Simulation summary

Formula; Space group; System; Theory; V/N [Å3/atom]; experiment
ordered InAs0.75P0.25; P-43m; -; MACE-MPA-0 (machine-learned potential); 29; -
Si5C3Ge2; I-4m2; -1.6% biaxial strain parallel to (001); GFN1-xTB (tight binding); 15; -
Cu; -; -; r2SCAN; 11; volume 11.81 Å³/atom (diffraction)
TiSi2O6; C222; -1% axial strain in the [100] direction; PET-OMat-S+D3(BJ) (machine-learned potential); 16; -